First-principles data

Task: estimate the r2SCAN result for Ba3Dy4O9 (space group R3).
Answer: E_f -3.50 eV per atom

Task: estimate the r2SCAN result for CuNi5Ge2 (space group P4/mmm, no. 123).
Answer: E_f -0.19 eV per atom

Q: What does r2SCAN+rVV10 give for HgBeO2 (space group P42/mmc)?
A: The E_f is -1.50 eV per atom.

Q: What does PBE give for OsRh3 (space group R-3m)?
A: The E_f is 0.02 eV per atom.

Q: What does r2SCAN give for Cs3MgP3H4O4 (space group P2_1, no. 4)?
A: The E_f is -1.41 eV per atom.

Q: What does r2SCAN+rVV10 give for Tl3AsS4 (space group I-43m, no. 217)?
A: The E_f is -0.33 eV per atom.

Task: estimate the r2SCAN+rVV10 result for Ba2Ge2H (space group Pmmn, no. 59).
Answer: E_f -0.64 eV per atom

Task: estimate the r2SCAN result for YMg2 (space group P4/nmm).
Answer: E_f -0.04 eV per atom
Experimentally, YMg2 (P63/mmc) has a formation enthalpy of -42.61 kJ/mol, or -0.1472 eV/atom (calorimetry).

Q: What does PBE give for LiRh (space group P-6m2)?
A: The E_f is -0.18 eV per atom.

Task: estimate the r2SCAN result for NbPrBa2O6 (space group R-3, no. 148).
Answer: E_f -3.28 eV per atom

Task: estimate the HSE06+D3 result for Tl6Se2IBr (space group Pmn21).
Answer: E_f -0.52 eV per atom

Q: What does r2SCAN give for La2O2BrCl (space group P4mm, no. 99)?
A: The E_f is -3.40 eV per atom.

Task: estimate the r2SCAN+rVV10 result for Pb4AgO4Cl (space group P4/n, no. 85).
Answer: E_f -1.16 eV per atom

Task: estimate the r2SCAN result for Os2CaB2 (space group Fddd, no. 70).
Answer: E_f -0.30 eV per atom

Q: What does r2SCAN+rVV10 give for MgSc2S4 (space group Fd-3m)?
A: The E_f is -2.07 eV per atom.

Task: estimate the PBE result for Pd (palladium) (no spin).
Answer: E_f 0.00 eV per atom

Task: estimate the r2SCAN result for Hf3B6H (space group R3, no. 146) (no spin).
Answer: E_f -0.79 eV per atom

Q: What does r2SCAN+rVV10 give for ScTlTe2 (space group R-3m, no. 166)?
A: The E_f is -1.08 eV per atom.

Q: What does BEEF-vdW give for Cu2YCsP2 (space group P-3m1, no. 164)?
A: The E_f is -0.73 eV per atom.

Q: What does r2SCAN give for PdSrCl4 (space group I4/mcm, no. 140)?
A: The E_f is -1.73 eV per atom.

Q: What does r2SCAN give for AlGaO3 (space group R-3, no. 148)?
A: The E_f is -2.69 eV per atom.

Task: estimate the r2SCAN result for LaOBr (lanthanum oxybromide) (space group P4/nmm, no. 129).
Answer: E_f -3.29 eV per atom

Q: What does r2SCAN+rVV10 give for Hg2Hf4CN2 (space group P-3m1, no. 164)?
A: The E_f is -1.19 eV per atom.

Task: estimate the PBE result for Ag2Pt3Cs (space group P6/mmm, no. 191).
Answer: E_f 0.07 eV per atom

Q: What does r2SCAN+rVV10 give for CsBS2 (space group C2/c, no. 15)?
A: The E_f is -1.03 eV per atom.

Task: estimate the r2SCAN+rVV10 result for 2H delafossite CuYO2.
Answer: E_f -2.62 eV per atom

Task: estimate the r2SCAN result for Ca2CuAsF2 (space group P63/mmc).
Answer: E_f -2.50 eV per atom

Q: What does r2SCAN+rVV10 give for GaZrSe (space group I4/mmm)?
A: The E_f is -1.10 eV per atom.

Task: estimate the r2SCAN result for InTi2B2 (space group P-6m2, no. 187).
Answer: E_f -0.80 eV per atom

Q: What does r2SCAN give for ThRhGe (space group Pnma)?
A: The E_f is -0.95 eV per atom.

Task: estimate the r2SCAN result for Sr3SbBO3 (space group P6_3/mmc, no. 194).
Answer: E_f -2.59 eV per atom

Task: estimate the r2SCAN result for Sn3CoPr (space group I4mm, no. 107).
Answer: E_f -0.37 eV per atom